Hg6SSe2Te3 (space group P3m1, No. 156), shear strain of +1.8% between the [0001] and [1-100] directions / PBEsol / strain energy: 0.397 meV atom⁻¹ / shearing stress: 0.220 GPa
rock salt ZrAs / PBE / volume: 20 Å³ per atom [experimental value: ZrAs (P63/mmc): volume 20.16 Å³/atom (diffraction)]
GeSe, atomically thin sheet / PBE / VBM depth below vacuum: 4.5 eV
Ba2ZnAsBi (space group Ima2, No. 46), +1.6% strain applied along the [100] axis / MACE-MPA-0 (machine-learned potential) / strain energy: 1.427 meV atom⁻¹ / axial stress under uniaxial loading (tensile positive): 0.807 GPa
In3Al2As5 (space group Cm, No. 8), biaxially strained by -1.5% in the (100) plane / PBE / theoretical E_g^dir: 0.304 eV
GeSb2S4 (space group R-3m), on the lattice of GeSb2Se4 / LDA (remark: doubtful) / density of states within about 0.2 eV of the Fermi energy: 0.452 states/eV per atom
WMoS2Se2 (space group Pm), -3% biaxial strain in the (001) plane / GFN1-xTB (tight binding) (remark: doubtful: it relaxed to a cell whose proportions differ from the given one's by over 8%) / hole effective mass (harmonic mean over directions): 1.028 m_e / strain energy: 20.74 meV atom⁻¹ / avg. in-plane stress (+ = tension): -6.545 GPa
InGaAlP3 (space group Imm2, No. 44), in the unit cell of InGaAlAs3 / HSE06@PBE / theoretical E_g^dir: 1.607 eV
In2Al2N3Sb (space group P3m1, No. 156), P = 2 GPa / r2SCAN+D3(BJ) / volumetric change: -2.490 %
zinc-blende AlP (space group F-43m) / GFN1-xTB (tight binding) (remark: without LO-TO splitting) / ω_max(Γ): 369 cm-1 [experimental value: zone-centre TO phonon 54.3 meV, or 438 cm⁻¹]
Pb2SiGe3 (space group P3m1, No. 156) / PET-OMat-S (machine-learned potential) / volume: 29 Å³ per atom
CaFe2PAs (space group I4mm, No. 107), -1% strain applied along the [100] axis / LDA / density of states within about 0.2 eV of the Fermi energy: 0.472 states/eV per atom / strain energy: 1.174 meV atom⁻¹ / axial stress under uniaxial loading (tensile positive): -2.323 GPa
ZrPtSi (space group F-43m, No. 216), in the unit cell of TiPtSi / GW (G0W0@PBE) / theoretical bandgap energy: 2.0 eV
CaFCl (space group F-43m, No. 216) / PET-OMat-S (machine-learned potential) / volume: 20 Å³ per atom [experimental value: CaFCl (P4/nmm): volume 17.23 Å³/atom (diffraction)]
MgSnSb2 (space group R3m), on the lattice of MgSnBi2 / LDA+SOC / avg. Fermi velocity v_F: 3.356 10⁵ m/s
Mg2AsI (space group R3m, No. 160) / r²SCAN (remark: doubtful) / hole effective mass (harmonic mean over directions): 0.403 m_e
Sc6InN7 (space group Immm, No. 71) / PBE / longest In–neighbour distance in the first coordination sphere: 2.344 Å
Ga2S2Te (space group I41md, No. 109) / PBE0@PBE / theoretical E_g^dir: 3.636 eV
SiC (space group P3m1, No. 156), (10-10)-plane biaxial strain: +3%, cell clamped out of plane / HSE06 / theoretical bandgap energy: 2.4 eV [experimental value: unstrained SiC (4H, P63mc): band gap 3.27 eV (298 K)]
tetragonal PbTiO3 (space group P4mm, No. 99) / PBE / ε(0): 33 [experimental value: static permittivity 200 (perovskite, approximate value)]
WS2 (space group P63/mmc, No. 194), biaxially strained by -1.2% in the (0001) plane / PBE+D3(BJ) / lowest zone-center optical phonon frequency (negative if imaginary): 30.63 cm-1
Sc2AlN3 (space group I4/mmm, No. 139) / PET-OMat-S (machine-learned potential) / bulk modulus B_0: 198 GPa
sederholmite (NiSe), P = 5 GPa / WC / density of states within about 0.2 eV of the Fermi energy: 0.620 states/eV per atom / avg. Fermi velocity v_F: 4.235 10⁵ m/s
BeZn3Hg3S7 (space group R3m, No. 160) / PET-OMat-S (machine-learned potential) / bulk modulus B_0: 60 GPa
HfTi2VO8 (space group Pm, No. 6) / HSE06 / maximum spin magnetic moment on a single atom: 0.784 μB
Ge3C5 (space group P-43m, No. 215) / GFN1-xTB (tight binding) / G_Hill: 142.4 GPa / modulus of elasticity (Hill average): 350.0 GPa / C11: 367.4 GPa / C12: 138.8 GPa / C44: 165.0 GPa / ν (Hill average): 0.229
Sn3Ge4Si3 (space group Cm, No. 8), biaxially strained by -1% in the (001) plane / GFN1-xTB (tight binding) / volume: 25 Å³ per atom
Al3B5C (space group Amm2, No. 38) / PBE / longest Al–neighbour distance in the first coordination sphere: 2.481 Å
Sr4ZrTi3O12 (space group Pmmm, No. 47), P = 2 GPa / r²SCAN / electron effective mass: 0.67 m_e
SbB3N4 (space group Imm2) / rVV10 / volume: 14 Å³ per atom
AlB7N8 (space group P-6m2) / PET-OMAD-S (machine-learned potential) (remark: doubtful: it includes the strain energy of another functional's geometry) / ΔE_f: -0.9 eV atom⁻¹
TaNbVN3 (space group P-6, No. 174) / PBEsol / volume: 10 Å³ per atom